WMoCa₆O₁₂ in R3̄
functional: DFT (PBEsol)
V/N: 14 Å³ per atom

Ni₄RhTa in F4̄3m
functional: MACE-MPA-0 (machine-learned potential)
V/N: 12 Å³ per atom

Cu₂LiKBr₄ in I222
functional: PET-MAD-S 1.6 (machine-learned potential)
V/N: 28 Å³ per atom

InMo₃S₃ in P6₃/m
functional: PET-MAD-S 1.6 (machine-learned potential)
V/N: 21 Å³ per atom

PS2 in P-3m1
functional: r2SCAN+rVV10
V/N: 18 Å³ per atom

Ga₄HgSb₄Te in R3m
functional: SevenNet-l3i5 (machine-learned potential)
V/N: 31 Å³ per atom

LaPtGe3 in I4mm
functional: DFT (PBEsol)
V/N: 20 Å³ per atom

HfSSe in C2/c
functional: r2SCAN+D3(BJ)
V/N: 24 Å³ per atom

Al4PAsSb2 in Amm2
functional: OFR2
V/N: 25 Å³ per atom

Cu7Zn2Ga2 in Imm2
functional: DFT (PBEsol)
V/N: 13 Å³ per atom

WRh3 in Pm-3m
functional: PET-OMAD-S (machine-learned potential)
V/N: 14 Å³ per atom
experiment: WRh3 (P63/mmc): volume = 14.00 Å³/atom (diffraction)

PdAu3Cu2In3 in P-62m
functional: PET-MAD-S 1.6 (machine-learned potential)
V/N: 17 Å³ per atom

In₄ScN₅ in Cm
functional: HSE06 hybrid DFT
V/N: 15 Å³ per atom

AlPtMo₅Ti in Pmm2
functional: MACE-MPA-0 (machine-learned potential)
V/N: 16 Å³ per atom

GaSrF₅ in C2/c
functional: SevenNet-l3i5 (machine-learned potential)
V/N: 16 Å³ per atom

Y4Os2Ni2SiGe7 in Cm
functional: r2SCAN meta-GGA
V/N: 18 Å³ per atom

PtCaP in Pmc2₁
functional: r2SCAN meta-GGA
V/N: 20 Å³ per atom

Ta2Nb2Ru in C2/m
functional: DFT (PBEsol)
V/N: 17 Å³ per atom

GaInNi₁₂MoV in I4mm
functional: r2SCAN meta-GGA
V/N: 12 Å³ per atom

Ag₂Se₃STa₂O₁₄ in Pm
functional: MACE-MPA-0+D3(BJ) (machine-learned potential)
V/N: 14 Å³ per atom

InGa3P2Sb2 in C2
functional: DFT (PBEsol)
V/N: 25 Å³ per atom

Rb3CrF6 in Fm-3m
functional: HSE06 hybrid DFT
V/N: 19 Å³ per atom

YLuNBi in P4/nmm
functional: DFT (PBEsol)
V/N: 22 Å³ per atom

Pd2NiAu3Sn6 in C2/m
functional: DFT (PBEsol)
V/N: 20 Å³ per atom